At the GGA-PBEsol level, TiV2Ir (P42/mmc) shows a bulk elastic modulus of 231 GPa.
At the r²SCAN level, AlGa3Sb4 (P-43m) shows an E_f of -0.24 eV per atom.
At the GGA-PBEsol level, Ni2P2Zr (I4/mmm) (remark: without LO-TO splitting) shows an ω_max(Γ) of 447 cm-1.
According to r²SCAN, AsGaIn5P5 (P3m1) (-1% (11-20) biaxial strain) (remark: without LO-TO splitting) has an ω_max(Γ) of 368 cm-1.
At the HSE level, Ag2BaNbS4 (I222) shows a mean density of states in a window of roughly ±0.2 eV centred on EF of 0.374 states/eV per atom.
At the r²SCAN level, Cd2MgTe3 (Cmc21) shows a distance from Mg to its farthest first-shell neighbor of 2.800 Å.
According to r²SCAN+D4, ordered HgTe0.5Se0.5 (Pmn21) has a mean atomic volume of 30.9 A^3/atom.
Experiment gives unstrained Co3W (P63/mmc) a volume of 11.69 Å³/atom (diffraction). At the HSE level, D019 Co3W (under uniaxial strain of -1% in the [0001] direction) (remark: doubtful) shows a mean atomic volume of 11.5 A^3/atom.
According to HSE, HfO6Pb2Sn (Imm2) has a calculated VBM–CBM gap of 2.90 eV.
According to rev-vdW-DF2, Ta4W2Ti3 (P-3m1) has a mean density of states in a window of roughly ±0.2 eV centred on EF of 1.460 states/eV per atom.
At the r²SCAN-L level, IrPt2 (Immm) shows a mean atomic volume of 15.3 A^3/atom.
At the HSE level, ordered Sn0.25Ge0.125Si0.625 (P3m1) (under biaxial strain of +1.6% in the (0001) plane, other dimensions fixed) shows an E(ε) − E(0) of 6.983 meV per atom and an average in-plane stress (tensile positive) of 2.818 GPa.